{"formula": "AgCd2GaS4", "sg": "I-42m", "xc": "PET-OMAD-S (machine-learned potential)", "formation energy [eV atom⁻¹]": -0.6}
{"formula": "In6P5As", "sg": "Pmm2", "case": "neutral P vacancy (site 1 of 3), 24-atom cell", "xc": "DD-RSH-CAM", "calculated largest eigenvalue gap in the neighborhood of the Fermi level [eV]": 0.400, "calculated energy gap between occupied and unoccupied states [eV]": 0.000}
{"formula": "Li7TaO6", "sg": "R3", "case": "sulfur atom occupying an oxygen lattice site (S(O)) (6-fold site), on 1 of 24 sublattice sites", "xc": "SCAN+rVV10", "remark": "doubtful: it includes the strain energy of another functional's geometry", "substitution energy [eV]": 3.5}
{"formula": "X1-Gd2SiO5", "case": "nitrogen atom occupying an oxygen lattice site (N(O)) (site 2 of 5), on 1 of 20 sublattice sites", "xc": "r²SCAN", "net spin magnetic moment per cell [μB]": 57, "highest spin magnetic moment among all atomic sites [μB]": 6.806}
{"formula": "ordered CdS0.75Te0.25", "sg": "Pm", "case": "neutral cadmium vacancy (V(Cd)) (site 2 of 4), 32-atom host supercell", "xc": "r2SCAN+rVV10", "remark": "doubtful", "net spin magnetic moment per cell [μB]": 0.296, "highest spin magnetic moment among all atomic sites [μB]": 0.054}
{"formula": "MgTe", "sg": "F-43m", "case": "sodium atom occupying a magnesium lattice site (Na(Mg)), on 1 of 16 sublattice sites", "xc": "PBEsol", "remark": "doubtful", "net spin magnetic moment per cell [μB]": 0.984}
{"formula": "Sr4Cd2BiSb3", "sg": "Cm", "xc": "HSE06", "average distance d_avg from Sb to the 2 nearest atoms [angstrom]": 2.974, "average distance d_avg from Bi to the 2 nearest atoms [angstrom]": 2.932}
{"formula": "Li2TlAsS4", "sg": "I-42m", "xc": "HSE06", "formation energy [eV atom⁻¹]": -0.7}
{"formula": "Co3Ni", "sg": "Pm-3m", "case": "(111) surface, 6.0 Å thick", "xc": "r²SCAN", "magnetic moment per atom [Bohr magnetons per atom]": 1.6}
{"formula": "Cu2Al3", "sg": "P-3m1", "case": "zinc atom occupying a copper lattice site (Zn(Cu)), on 1 of 12 sublattice sites", "xc": "SevenNet-l3i5 (machine-learned potential)", "substitution energy [eV]": 0.8}
{"formula": "ordered LaNiGe0.5Si0.5", "sg": "P-6m2", "case": "cobalt atom occupying a nickel lattice site (Co(Ni)) (next to 3 Ge), on 1 of 8 sublattice sites", "xc": "SevenNet-0 (machine-learned potential)", "substitution energy [eV]": 0.5}
{"formula": "La2PdNiCu", "sg": "P21/m", "xc": "SOGGA", "electronic DOS in a window of about ±0.2 eV centered on the Fermi energy [states/eV per atom]": 0.719}
{"formula": "ZnBi2O6", "sg": "P-31m", "case": "(11-20) surface, 10.9 Å thick", "xc": "r²SCAN", "calculated direct band gap [eV]": 0.965, "experiment": "bulk ZnBi2O6 (P42/mnm): optical gap = 1.7 eV (diffuse reflectance)"}
{"formula": "BaGaAl", "sg": "P3m1", "case": "neutral aluminum vacancy (V(Al)), 54-atom host supercell", "xc": "N12", "electronic DOS in a window of about ±0.4 eV centered on the Fermi energy [states/eV per atom]": 0.719}
{"formula": "Co2Pt", "sg": "Pnma", "case": "(100) surface, 10.3 Å thick", "xc": "HSE06", "remark": "doubtful: it includes the strain energy of another functional's geometry", "E_surf [J m-2]": 1.9}
{"formula": "ordered MgGeSe0.5STe1.5", "sg": "Cm", "xc": "r²SCAN", "formation energy [eV atom⁻¹]": -0.4}
{"formula": "MgHfAs2", "sg": "R-3m", "case": "(11-20) surface, 9.5 Å thick", "xc": "r2SCAN+D3(BJ)", "electron work function [eV]": 4.5}
{"formula": "BaPtAl2", "sg": "Cmcm", "xc": "HSE06", "calculated band-gap energy [eV]": 0.0}
{"formula": "YScC3N6", "sg": "Cm", "xc": "PBEsol", "calculated band-gap energy [eV]": 2.0}
{"formula": "Cr2CoC", "sg": "Pnma", "xc": "mBEEF", "remark": "doubtful: it includes the strain energy of another functional's geometry", "formation energy [eV atom⁻¹]": 0.2}
{"formula": "SnTeS4", "sg": "Pmn21", "case": "sheet, 1 layer", "xc": "TPSS", "electron band mass [m_e]": 0.44}
{"formula": "Ti3V", "case": "(110) film, about 11 Å thick, with Ta for the outermost Ti", "xc": "r²SCAN", "electron work function [eV]": 3.7}
{"formula": "Rh2O3(II)-type Ga2O3", "case": "(100) surface, 7.4 Å thick", "xc": "r²SCAN", "CBM depth below vacuum [eV]": 3.7, "experiment": "Ga2O3 (C2/m): electron affinity = 4 eV (single crystal, (100) face, photoemission spectroscopy)"}
{"formula": "Ta5Al3", "sg": "Fmmm", "case": "neutral Al vacancy (9-fold site), 32-atom cell, Al-rich", "xc": "PBEsol", "energy of formation [eV]": 2.6}
{"formula": "ordered K1.5Na0.5O", "sg": "P-3m1", "xc": "optB86b-vdW", "remark": "doubtful: it includes the strain energy of another functional's geometry", "formation energy [eV atom⁻¹]": -1.1}
{"formula": "Ba2Pt8As", "sg": "Cm", "case": "lanthanum atom occupying a barium lattice site (La(Ba)), on 1 of 6 sublattice sites", "xc": "r²SCAN", "electronic DOS in a window of about ±0.4 eV centered on the Fermi energy [states/eV per atom]": 0.466}
{"formula": "Cu2In2Se3S", "sg": "C2", "xc": "r²SCAN", "average distance d_avg from Se to the 4 nearest atoms [angstrom]": 2.525, "average distance d_avg from S to the 4 nearest atoms [angstrom]": 2.396}
{"formula": "Pd4S", "sg": "P-421c", "xc": "HISS", "calculated band-gap energy [eV]": 0.0}
{"formula": "Cs2TiClBr5", "sg": "I4mm", "case": "(100) surface, 7.5 Å thick", "xc": "HSE06", "calculated band-gap energy [eV]": 3.0}
{"formula": "Rh3Pd", "sg": "I4/mmm", "case": "(100) surface, 7.6 Å thick", "xc": "r²SCAN", "electron work function [eV]": 5.1}
{"formula": "V5Se4", "sg": "I4/m", "case": "Zr substituting for V (12-fold site), 1 in 15", "xc": "vdW-DF2", "electronic DOS in a window of about ±0.4 eV centered on the Fermi energy [states/eV per atom]": 0.735}
{"formula": "MgCN2", "sg": "R-3m", "case": "(10-10) surface, 5.6 Å thick", "xc": "HISS", "remark": "doubtful: the cells may differ in a second way, such as a distortion that only some of them made, so their differences needn't come from the stated change", "calculated band-gap energy [eV]": 3.0}